Simulation summary

PET-OMat-S+D3(BJ) (machine-learned potential) gives beta-silicon nitride (+1% biaxial strain in the (0001) plane) an average volume per atom of 11 Å3/atom. Measurements on unstrained Si3N4 (P63/m) find a volume of 10.40 Å³/atom (295 K, diffraction).
SCAN gives Al3Ga2Y3N8 (Pm) an average volume per atom of 13 Å3/atom.
PBEsol gives O3-type VNaS2 (remark: not the ground state) an average volume per atom of 17 Å3/atom. In experiments on VNaS2 (R3m), the volume is 16.98 Å³/atom (diffraction).
r2SCAN gives Os2ThB2 (Fddd) an average volume per atom of 15 Å3/atom.